Computed values

## W2N [R-3m], at 8 GPa
HSE06 results
calculated electronic band gap: 0.00 eV

## Ti2NbV3N6 [R3]
r²SCAN results
cell volume per atom: 9.4 Å^3/atom

## Sc3S2 [R-3m], uniaxial strain ∥ [0001]: -1.2%
PBEsol results
electron-phonon resistivity at 300 K: 92.8 micro-ohm cm

## cubic Laves phase MgZn2
HISS results
calculated electronic band gap: 0.00 eV
observed: MgZn2 (phase not stated): band gap = 0 eV (metallic, no gap)

## Au2HgCl2Br2 [C2]
PET-OMAD-S+D3(BJ) (machine-learned potential) results
remark: without LO-TO splitting
highest phonon wavenumber at q = 0 (without LO–TO splitting): 316 cm^-1

## full-Heusler ZrNi2In
PET-OMat-S (machine-learned potential) results
remark: without LO-TO splitting
highest phonon wavenumber at q = 0 (without LO–TO splitting): 195 cm^-1

## MgCdO2 [Pmmn]
HSE06 results
calculated smallest valence-to-conduction band gap at the same k-point: 2.970 eV

## InAl3P3Sb [Pmm2], +3% (001) biaxial strain
r²SCAN results
strain energy per atom: 14.12 meV/atom
average of the two in-plane principal stresses (tension taken as positive): 3.076 GPa

## CsCaBr2Cl [Cmmm]
PBEsol results
me*: 0.45 m_e

## VRuAs [F-43m]
r²SCAN results
lattice parameter along the a axis: 5.750 Å
D_calc: 7.930 g/cm^3
⟨dNN⟩: 2.490 Å

## MgTiZn [P4/nmm]
MACE-MPA-0 (machine-learned potential) results
remark: doubtful: it relaxed to a cell whose proportions differ from the given one's by over 8%
bulk elastic modulus: 65 GPa

## FeCo2PdN [P4/mmm]
OFR2 results
density of states N(E) averaged over approximately EF ± 0.2 eV: 0.655 states/eV per atom
spin polarisation of the electronic states near the Fermi level: -60.27 %
maximum spin magnetic moment on a single atom: 2.782 μB

## TeO2 [P212121]
LDA results
cell volume per atom: 13.9 Å^3/atom
observed: volume = 15.23 Å³/atom (diffraction)

## HfPbO4 [Pmmm]
PBEsol results
bulk elastic modulus: 180 GPa

## LaGa6 [P4/mmm]
r²SCAN results
ΔHf: -0.41 eV/atom

## MgAl2S4 [R-3m]
HSE06+D3(BJ) results
remark: without LO-TO splitting
highest phonon wavenumber at q = 0 (without LO–TO splitting): 614 cm^-1

## Ir5Cd [P4/mmm]
HSE06 results
wavenumber of the lowest-lying optical phonon at the Brillouin zone centre (negative if imaginary): 66.78 cm^-1

## Sr2AuCu [Fm-3m]
SevenNet-l3i5 (machine-learned potential) results
bulk elastic modulus: 32 GPa

## Eu2Ag6AlGa3 [P-6m2]
r²SCAN results
wavenumber of the lowest-lying optical phonon at the Brillouin zone centre (negative if imaginary): 44.70 cm^-1

## RaIn2Br6 [R3]
r2SCAN+D3(BJ) results
cell volume per atom: 40.0 Å^3/atom

## BaYCuSe3 [Cmcm], -2% (001) biaxial strain
HSE06 results
calculated smallest valence-to-conduction band gap at the same k-point: 2.050 eV

## MgPb2ZnTe4 [R3m], with the lattice vectors of MgHg2ZnTe4
r²SCAN results
calculated smallest valence-to-conduction band gap at the same k-point: 1.218 eV

## InAl2GaP2Sb2 [Pm]
HSE06 results
bulk elastic modulus: 65 GPa

## LaInSe2 [R3m]
r²SCAN results
remark: without LO-TO splitting
highest phonon wavenumber at q = 0 (without LO–TO splitting): 153 cm^-1